Gd2CoAl4Si2 (I4/mmm): calculated and measured properties

Lattice constant a. Measurements give 4.11 Å (295 K, powder X-ray diffraction). Calculations give 4.069 Å with DFT-PBEsol.

Lattice constant c. Experiment gives 19.415 Å (295 K, powder X-ray diffraction). Calculations give 19.32 Å with DFT-PBEsol.